Computed values

MnCo3Ga2 (P-3m1), +1.2% uniaxial strain along [1-100] / DFT (PBEsol) / density of states within about 0.4 eV of the Fermi level 0.660 states/eV per atom / largest spin moment on one atom 2.804 μB / energy relative to the unstrained cell 0.998 meV/atom / uniaxial stress, positive in tension 2.457 GPa
rhombohedral GaBN2 (R3m, No. 160) / PET-OMat-S (machine-learned potential) / energy of formation -0.48 eV per atom
tetragonal Ga6Ni2Co3Rh (I4/mmm, No. 139) / r2SCAN meta-GGA / net moment 0.28 μB per atom
tetragonal Cu2Ge2SSe3 (I4/mmm, No. 139), under 4 GPa / DFT (PBEsol) / volume 17.1 Å³ per atom
GaAlPAs (Pmm2), at 1.5 GPa / EV93 / mean electronic relative permittivity 8.961 / long-wavelength refractive index (mean over directions) 2.994
rhombohedral CrW4Nb2Ta (R-3m, No. 166) / r2SCAN meta-GGA / energy of formation 0.04 eV per atom
monoclinic AlGaIn2Sb2As2 (Cm, No. 8), uniaxial [001] strain of +0.8% / DFT (PBEsol) / energy relative to the unstrained cell 0.396 meV/atom / uniaxial stress, positive in tension 0.580 GPa
cubic Ni7Co (Fm-3m, No. 225), -0.5% equibiaxial strain in (001) / PBEsol+DMFT / computed band gap 0.00 eV
monoclinic Cu4Sb4Se3STe4 (Pm, No. 6), -3% equibiaxial strain in (001) / MACE-MPA-0+D3(BJ) (machine-learned potential) / volume 23.7 Å³ per atom
RaMnSeO6 (P312), at 6 GPa / HSE06 hybrid DFT / lattice constant a 4.876 Å / lattice constant c 5.837 Å / density 6.300 g/cm³ / mean distance to the nearest neighbour 1.891 Å / mean distance from the Se site to its 6 nearest neighbours 1.782 Å
fcc elemental silver / r2SCAN meta-GGA / volume 17.3 Å³ per atom [experiment: volume = 16.87 Å³/atom (diffraction)]
CH3F (P21/c) / HSE06+BSE / binding energy of the lowest direct exciton 3.570 eV / energy of the lowest bright exciton 7.477 eV / refractive index at 589 nm with excitons 1.475
cubic AgTi (Pm-3m, No. 221), fixed TiCo cell / r2SCAN+SOC / density of states within about 0.2 eV of the Fermi level 1.511 states/eV per atom
trigonal Zn2Rh3As (P-3m1, No. 164) / r2SCAN-L / density of states within about 0.2 eV of the Fermi level 0.410 states/eV per atom
monoclinic MnCr3O8 (Cm, No. 8) / r2SCAN meta-GGA / energy of formation -2.02 eV per atom
orthorhombic Ir3Ag3Co2 (Amm2, No. 38), fixed Co2Ag3Cu3 cell / HSE03 / density of states within about 0.2 eV of the Fermi level 0.428 states/eV per atom / spin polarisation near the Fermi level -29.88 % / largest spin moment on one atom 2.310 μB